Computed values

When rutile-type SiO2(001) surface (4.0 Å thick film) is calculated with r2SCAN+D3(BJ), the E_vac − E_VBM is 7.2 eV. When SiO2 (amorphous) is measured, the ionisation energy is 9.4 eV.
We ran LDA on the (100) surface of HfWO4 in Cmmm (10.1 Å film) (remark: doubtful: it includes the strain energy of another functional's geometry) and found that its specific surface energy is 1.4 J/m².
We ran GFN1-xTB (tight binding) on GeSi13 in R3m, #160 and found that its bulk elastic modulus is 83 GPa.
When a (010) film of AuSe (about 8 Å thick, with Ag for the outermost Au) is calculated with HSEsol, the calculated minimum direct energy gap is 0.694 eV.
When V_Si× in β-Si3N4 in P6_3/m, #176 (28 atoms per supercell) is calculated with PBE+D3(BJ), the calculated largest spacing between adjacent energy levels near the Fermi level is 3.174 eV and the calculated energy separation between the highest filled and lowest empty states is 0.000 eV. As measured, undoped Si3N4 (amorphous) has a band gap of 5.0 eV (298 K).
We ran SevenNet-0 (machine-learned potential) on wurtzite ZnO(10-10) surface in P6_3mc, #186 (5.6 Å thick film) and found that its specific surface energy is 0.8 J/m².
We ran PBEsol on L10 NiFe in P4/mmm and found that its electronic DOS in a window of about ±0.2 eV centered on the Fermi energy is 0.627 states/eV per atom, its mean Fermi velocity ⟨v_F⟩ is 4.597 10⁵ m/s, its spin polarization near the Fermi level is -33.74 % and its largest atomic spin magnetic moment is 2.561 μ_B. Measurements on NiFe (alloy, Fm-3m) find an ordered moment of 2.6 μB (for Fe, neutron diffuse scattering).
When Ni6Pd3CoFeMn in Pm, #6 is calculated with PET-OMat-S (machine-learned potential), the VRH shear modulus G is 76.14 GPa, the E_Hill is 198.0 GPa, the maximum phonon frequency at Γ (simulation cell) is 260.6 1/cm and the energy of mixing ΔE_mix (reference states: MnFe2Pd3Ni6 and MnCo2Pd3Ni6, both in space group Pm) is 2.083 meV per atom.
We ran PBEsol on a neutral B interstitial in CuAl7 in Pmmm (32-atom cell) and found that its largest displacement of a host atom is 0.164 angstrom.
We ran PET-MAD-S 1.6 (machine-learned potential) on Al3Li(100) surface in I4/mmm, #139 (10.1 Å thick film) and found that its specific surface energy is 1.0 J/m².
When the (11-20) surface of Pb3SSeTe in P3m1 (10.9 Å film) is calculated with PBEsol, the E_vac − E_VBM is 4.6 eV.
We ran HSE03 on ZrHfO4(110) surface in I4_1/a, #88 (7.1 Å thick film) and found that its E_vac − E_VBM is 6.7 eV.
We ran PBE on Ir_Ni in half-Heusler NiScSb (substituted fraction x = 1/8) and found that its substitution energy E_sub is 0.2 eV.
When wurtzite CdS(10-10) surface in P6_3mc, #186 (7.2 Å thick film) is calculated with PBEsol, the avg. NN distance r_NN is 2.445 angstrom, the extent of the slab's atomic coordinates along the surface normal is 5.256 angstrom and the closest atom–atom distance is 2.407 angstrom.
We ran PBEsol on SrSi2 in P-3m1 and found that its bulk elastic modulus is 59 GPa. In the lab, SrSi2 (SrSi2 type, P4332) shows a bulk modulus of 50.3 GPa.
We ran r2SCAN on NbAlO4(010) surface in Pbcn, #60 (16.9 Å thick film) and found that its E_vac − E_VBM is 7.1 eV.